With PET-MAD-S 1.6 (machine-learned potential), we obtain for Na2PbSnCl6 [R3] an atomic volume of 29 Å³ per atom.

With DFT (r2SCAN), we obtain for orthorhombic Ge2N2O [Cmc21] (+1% strain applied along the [010] axis) an atomic volume of 14 Å³ per atom. Experiment gives unstrained Ge2N2O (Cmc21) a volume of 13.68 Å³/atom (diffraction).

With HISS, we obtain for tetragonal Sn3Ge5 [P-4m2] an atomic volume of 27 Å³ per atom.

With DFT (r2SCAN), we obtain for monoclinic Fe2Pd3Ni [C2/m] an atomic volume of 14 Å³ per atom.

With DFT (r2SCAN), we obtain for triclinic CdGaAlSe3Te [P1] an atomic volume of 28 Å³ per atom.

With vdW-DF2, we obtain for orthorhombic Na3TaS2Se2 [Fmm2] an atomic volume of 26 Å³ per atom.

Calculations on MgCdHf2O6 [Amm2] with DFT (LDA) yield an atomic volume of 11 Å³ per atom.

With DFT (LDA), we obtain for rhombohedral ZrSHCl [R3m] (+1.2% strain applied along the [1-100] axis) an atomic volume of 16 Å³ per atom.

Calculations on trigonal Ir2In3 [P-3m1] with vdW-DF-C09 yield an atomic volume of 20 Å³ per atom.

Calculations on hcp Pt with BEEF-vdW yield an atomic volume of 16 Å³ per atom. Experiment gives Pt (Fm-3m) a volume of 15.09 Å³/atom (diffraction).

Calculations on rhombohedral Sr2GeI6 [R-3m] with HSE06+D3(BJ) yield an atomic volume of 40 Å³ per atom.

Calculations on tetragonal CsMg4Bi3 [P4/mmm] with AM05 yield an atomic volume of 34 Å³ per atom.